Computed values

Ta3NbAs4 (space group C2) | DFT-HSE06 | average volume per atom: 17 Å^3/atom
Hg<sub>4</sub>CdSeTe<sub>4</sub> (space group R3m, rhombohedral), +4.5% biaxial strain in the (11-20) plane | Stillinger-Weber (force field) (remark: without LO-TO splitting) | highest optical phonon frequency at Γ: 210 1/cm
L21 AlCu<sub>2</sub>Ti, -3% uniaxial strain along [110] | vdW-DF2 (remark: without LO-TO splitting) | highest optical phonon frequency at Γ: 271 1/cm
cubic AlNaCs<sub>2</sub>F<sub>6</sub> (space group Fm-3m, cubic), +1% biaxial strain in the (001) plane | DFT-PBEsol | strain-induced change in total energy: 0.443 meV per atom | mean in-plane stress (negative in compression): 0.444 GPa
In<sub>3</sub>AuCo (space group P3m1, trigonal), at 6 GPa | DFT-HSE06 | theoretical band gap E<sub>g</sub>: 0.0 eV
Ni<sub>2</sub>PdIrGe<sub>2</sub> (space group P4mm, tetragonal) | DFT-HSE06 | average volume per atom: 13 Å^3/atom
1T-palladium diselenide (space group P-3m1, trigonal), -2% uniaxial strain along [0001] | DFT-PBEsol | average volume per atom: 19 Å^3/atom [measured: unstrained PdSe2 (Pbca): volume = 21.20 Å³/atom (diffraction)]
Ca<sub>2</sub>Zn<sub>2</sub>SiGa (space group P-6m2, hexagonal) | DFT-PBEsol | crystal density: 4.197 g cm⁻³ | mean NN distance: 2.696 angstrom | lattice parameter along the a axis: 4.298 angstrom | c: 7.634 angstrom | average Ga-site bond length (3 nearest neighbors): 2.482 angstrom
ScCuTe<sub>2</sub> (space group I-42d, tetragonal) | DFT (LDA) | theoretical band gap E<sub>g</sub>: 1.0 eV
Fe<sub>3</sub>Ta<sub>2</sub>Sc (space group P4/mmm, tetragonal) | DFT-r2SCAN | lattice parameter along the a axis: 3.056 angstrom | c: 9.354 angstrom | crystal density: 10.92 g cm⁻³ | mean NN distance: 2.618 angstrom | average bond length from Ta to its 8 closest atoms: 2.615 angstrom
NaTe (space group P6<sub>3</sub>/mmc, hexagonal), on the lattice of NaSe | DFT-r2SCAN | mean NN distance: 2.885 angstrom | average distance from the Te site to its first coordination shell: 2.767 angstrom
Cs<sub>3</sub>HF<sub>2</sub> (space group P-3m1, trigonal) | PET-MAD-S 1.6 (machine-learned potential) | average volume per atom: 29 Å^3/atom
TiSe<sub>2</sub>Br<sub>2</sub> (space group C2/m, monoclinic) | rVV10 | lowest q = 0 optical phonon frequency ν<sub>opt</sub> (minus sign if imaginary): 55.13 1/cm
rock-salt strontium selenide, -3.6% biaxial strain in the (001) plane, other dimensions held | DFT-r2SCAN | mean NN distance: 3.026 angstrom | minimum first-shell coordination distance d<sub>min</sub> of Se: 3.026 angstrom | first-shell Se bond distance (max.): 3.139 angstrom
WO2 (space group Fm-3m), at 10 GPa | mBEEF | average DOS within approximately ±0.2 eV of the Fermi level: 1.455 states/eV per atom | average band velocity magnitude at E<sub>F</sub>: 2.043 10⁵ m/s
KPSSe2 (space group Immm) | DFT-r2SCAN | heat of formation: -0.7 eV atom⁻¹